{"compound": "Li7O3", "space_group": "P6_3/mmc", "method": "r²SCAN", "total magnetic moment per atom [μB/atom]": 0.00}
{"compound": "CuGe3MgN5", "space_group": "P2_1/c", "method": "r²SCAN", "enthalpy of formation [eV per atom]": -0.33}
{"compound": "B3Be3GeMgO18P3", "space_group": "P-6c2", "method": "HSE06", "enthalpy of formation [eV per atom]": -2.46}
{"compound": "Ga2Se", "space_group": "P-3m1", "method": "r2SCAN+rVV10", "total magnetic moment per atom [μB/atom]": 0.00}
{"compound": "BLi5O4", "space_group": "Pmmn", "system": "temperature: 300", "method": "self-consistent phonons (a learned potential corrected by r2SCAN, on DFT's structure as the potential relaxed it when warm)", "static frequency of the softest supercell mode at 300 K from SCPH with an r2SCAN-corrected MLIP [cm⁻¹]": 117, "static-limit frequency of the lowest-lying mode that doubles the unit cell, from SCPH at 300 K with a machine-learned potential corrected to the r2SCAN level [cm⁻¹]": 117, "static ω(Γ) of the lowest optical branch at T = 300 K (SCPH, ML potential corrected to r2SCAN) [cm⁻¹]": 166, "σ^A (300 K, SCPH, r²SCAN-corrected MLIP, incl. zero-point motion)": 0.26, "volume at 300 K from SCPH with an r2SCAN-corrected machine-learned potential [Å3/atom]": 8.12, "vibrational contribution to the free energy at 300 K by SCPH with an interatomic potential corrected to the r2SCAN level [meV/atom]": 81.9}
{"compound": "AgS2Sb", "space_group": "P2_1/c", "experiment": "AgS2Sb (phase not stated): density 5.2 g/cm³", "method": "r²SCAN", "D_calc [g cm⁻³]": 5.20, "energy above the convex hull of competing phases [meV/atom]": 21, "atomisation energy per atom [eV per atom]": 3.07}
{"compound": "As6Cr5Li", "space_group": "Pnnm", "method": "r²SCAN", "average volume per atom [Å3/atom]": 16.6}
{"compound": "ZrB8", "space_group": "P-3m1", "method": "r²SCAN", "enthalpy of formation [eV per atom]": 0.00}
{"compound": "AsO3Ti", "space_group": "C2", "method": "r2SCAN+U+rVV10", "average volume per atom [Å3/atom]": 13.4}
{"compound": "CaVO2", "space_group": "R-3m", "method": "r2SCAN+U", "average volume per atom [Å3/atom]": 11.6}
{"compound": "Ca3Zr4As3", "space_group": "C2/m", "method": "r²SCAN", "enthalpy of formation [eV per atom]": -0.88}
{"compound": "Cu3GaTe4", "space_group": "I-42m", "system": "(114) surface plane", "method": "r2SCAN+rVV10", "γ_surf [J/m²]": 0.59}
{"compound": "AlIrNbTe5", "space_group": "P2_1/m", "method": "r2SCAN+rVV10", "average volume per atom [Å3/atom]": 27.6}
{"compound": "GaN3Sc2", "space_group": "Pmn2_1", "method": "r²SCAN", "total magnetic moment per atom [μB/atom]": 0.00}
{"compound": "Na2WTcO6", "space_group": "P21/c", "method": "r2SCAN+U", "energy change from FM to the most stable non-FM ordering [meV per magnetic atom]": -148}
{"compound": "BiO7Ru2", "space_group": "I2_12_12_1", "method": "r2SCAN+DMFT at 600 K", "magnetic-ion character at the poorer band edge in DMFT, set to 0 if gapless or if a wide band determines the gap [%]": 0.00}
{"compound": "Hf2MnN5Ta", "space_group": "Cmcm", "method": "r²SCAN", "average volume per atom [Å3/atom]": 11.2}
{"compound": "FeSn2Zr", "space_group": "Pmma", "method": "r²SCAN", "remark": "the magnetic order is undecided", "maximum local magnetic moment [μ_B]": 2.88, "net magnetization [T]": 0.39, "abs((N_↑ − N_↓)/(N_↑ + N_↓)) at EF [%]": 24, "energy change from FM to the most stable non-FM ordering [meV per magnetic atom]": 0.0}
{"compound": "Ca2NbO7Ru", "space_group": "Ima2", "system": "(010) surface plane", "method": "r²SCAN", "γ_surf [J/m²]": 1.56}
{"compound": "AuBNi", "space_group": "Cmcm", "method": "r²SCAN", "enthalpy of formation [eV per atom]": -0.16}
{"compound": "Fe2CuGe", "space_group": "P-3m1", "method": "r²SCAN", "D_calc [g cm⁻³]": 8.14, "energy above the convex hull of competing phases [meV/atom]": 21, "atomisation energy per atom [eV per atom]": 4.31, "DOS(EF) [per eV per atom]": 0.38}
{"compound": "PtTa2Te5", "space_group": "Cmcm", "system": "no spin", "method": "r2SCAN+rVV10", "average volume per atom [Å3/atom]": 27.6}
{"compound": "CoFO2Sr", "space_group": "P-1", "system": "no spin", "method": "r2SCAN+U", "average volume per atom [Å3/atom]": 12.7}
{"compound": "RuSiW", "space_group": "Pnma", "system": "(012) surface plane", "method": "r²SCAN", "γ_surf [J/m²]": 2.50}
{"compound": "Pd2Te", "space_group": "Pnma", "system": "(001) surface plane", "method": "r²SCAN", "E_vac − EF [eV]": 4.70}
{"compound": "Bi2CoO5", "space_group": "P1", "system": "no spin", "method": "r2SCAN+U+rVV10", "average volume per atom [Å3/atom]": 12.9}
{"compound": "MgSc2S4", "space_group": "Cmcm", "experiment": "MgSc2S4 (Fd-3m): volume 21.43 Å³/atom (diffraction)", "method": "r²SCAN", "average volume per atom [Å3/atom]": 19.6}
{"compound": "CdSe2TeZn2", "space_group": "Cc", "system": "(30-1) surface plane", "method": "r2SCAN+rVV10", "γ_surf [J/m²]": 0.44}
{"compound": "Ba4LiMnO12TeW", "space_group": "Cm", "method": "r2SCAN+U", "remark": "the magnetic order is undecided", "total magnetic moment per atom [μB/atom]": 0.20}
{"compound": "HfNbMn3Ga", "space_group": "P63mc", "method": "r²SCAN", "enthalpy of formation [eV per atom]": -0.25}
{"compound": "As2AuCl2Cu5Li4", "space_group": "I4/mmm", "method": "r²SCAN", "total magnetic moment per atom [μB/atom]": 0.00}
{"compound": "Cr6La6O17", "space_group": "C2", "system": "(310) surface plane", "method": "r2SCAN+U", "γ_surf [J/m²]": 1.44}